Formula, Space group, System, Method, Volume [Å³ per atom], expt.
beta-LiVAsO5, -, +0.75% strain applied along the [100] axis, GGA-PBE, 11.9, unstrained LiVAsO5 (Pnma): volume 11.39 Å³/atom (diffraction)
K2PtCl4, #123, -, GGA-PBEsol, 28.2, volume 29.23 Å³/atom (diffraction)
Cu2ZnSnO4, #164, -, rigid-ion Morse (force field), 13.2, -
Ti3Al, P63/mmc, -, DFT-LDA, 15.6, "volume 16.72 Å³/atom (300 K, diffraction)"
B2 RuSi, -, -, GGA-PBE, 12.8, -
Zn6S5Se, #156, -2% isotropic strain within the (0001) plane, GGA-PBEsol, 19.1, -
La2RuAlO6, #123, at 5 GPa, GGA-PBE, 11.6, -
MgS, R3m, -, PET-OMAD-S (machine-learned potential), 22.5, MgS (Fm-3m): volume 17.61 Å³/atom (diffraction)
Mg3Co3MnO8, R-3m, -, PBE+U, 10.2, -
FeCo2Te4, #12, at 10 GPa, GGA-PBE, 18.0, -
Al5P4As, #44, -, PET-MAD-S 1.6 (machine-learned potential), 21.0, -
Sn2SiGeO8, Immm, +3% biaxial strain in the (001) plane, MACE-MPA-0 (machine-learned potential), 11.2, -
CaVO3, Cmcm, -, GGA-PBEsol, 16.5, -
MnNbS4, Amm2, +2.4% biaxial strain in the (100) plane, rev-vdW-DF2, 18.7, -
Rh2CdSn, #225, at 7.5 GPa, vdW-DF2, 17.6, -
Mg2Be2TeSe3, #160, -, GGA-PBEsol, 22.7, -
ScGe2GaSe5, #156, -, rVV10, 23.7, -
WC, P63mc, +2% biaxial strain in the (0001) plane, GGA-PBEsol, 12.6, unstrained WC (P-6m2): volume 10.38 Å³/atom (diffraction)
TaZrCN, #156, +2.4% strain applied along the [1-100] axis, GGA-PBEsol, 11.9, -
Bi2SbTe3, #156, -, PBE+D3(BJ), 32.7, -
ZrSi3C4, #156, -, GGA-PBE, 11.9, -
Si2Al3, #71, -, GGA-PBEsol, 15.2, -
Ge5Si2C3, Cm, -, GGA-PBEsol, 13.9, -
SiO2, Cc, -, non-SCC DFTB (tight binding), 14.3, volume 14.74 Å³/atom (diffraction)